First-principles data

AuAs2 (C2/c); r2SCAN; bulk modulus B: 70 GPa
rhombohedral Ni<sub>3</sub>Se<sub>4</sub> (R-3m); HSE06; calculated E<sub>gap</sub>: 0.00 eV [experiment: Ni3Se4 (C2/m): band gap 0 eV (metallic, no gap)]
tetragonal Ti<sub>3</sub>Cu<sub>2</sub>Ga (P4/mmm); r2SCAN; bulk modulus B: 131 GPa
RhPdCuGe (F-43m); r2SCAN (remark: elastically unstable); density: 10.7 g cm⁻³